DFT results

- PdCu5 (Cmmm): r²SCAN lowest optical phonon at the zone centre (negative if imaginary) 132.1 cm⁻¹
- beta-BaHfP2O8: SevenNet-0+D3(BJ) (machine-learned potential) shear modulus (Hill average) 39.69 GPa, Young's modulus (Hill average) 100.2 GPa, elastic constant C11 160.7 GPa, elastic constant C12 78.15 GPa, elastic constant C13 33.50 GPa, elastic constant C33 80.79 GPa
- WRu2Ni (P4/mmm): PET-OMat-S (machine-learned potential) volume 13.6 Å³ per atom
- ordered Fe2Pt2Al0.5Ga0.5 (P2/m): MACE-MPA-0 (machine-learned potential) transverse speed of sound in a polycrystal 2.114 km/s, elastic Debye temperature 293.5 K
- AuPAs (P3m1): r²SCAN formation energy 0.14 eV per atom
- K4CdP2 (R-3m), in the K4CdAs2 lattice: HSE06@PBE calculated smallest direct gap 1.433 eV
- Cs2SiClBr5 (I4mm): HSE formation energy -1.42 eV per atom
- Ta2Fe3Mn (R-3m): r²SCAN magnetic moment 1.26 μB per atom
- ordered Mg0.6Hg0.4Te (R3m), external pressure of 4 GPa: HSE calculated band gap 1.45 eV
- SrZnAg (P-6m2): rSCAN calculated band gap 0.00 eV
- LaZrCo2Ge2 (P-3m1): HSEsol calculated band gap 0.00 eV
- tellurium (P3121), external pressure of 1.5 GPa: LDA (remark: without LO-TO splitting) highest zone-center phonon 126 cm⁻¹; vs lab value: Te (P3221) at ambient pressure: highest zone-centre phonon 142 cm⁻¹ (Raman)